Calculated properties

Compound & Symmetry & Case & measured & Functional & Remark & Result \\
\hline
Ti2HfS6 & #162 & - & - & r2SCAN+D3(BJ) & - & lowest optical phonon at the zone centre (negative if imaginary) 71.87 cm⁻¹ \\
ZrRh2Ni & P4/mmm & - & - & SevenNet-l3i5 (machine-learned potential) & without LO-TO splitting & top optical phonon 242 cm-1 \\
Ag5In & R32 & - & - & HSE03 & - & calculated band gap 0.00 eV \\
indium monosulfide & #58 & +1% isotropic strain within the (100) plane & unstrained InS (Pnnm): volume = 23.29 Å³/atom (diffraction) & r2SCAN & - & volume 24.8 Å³/atom \\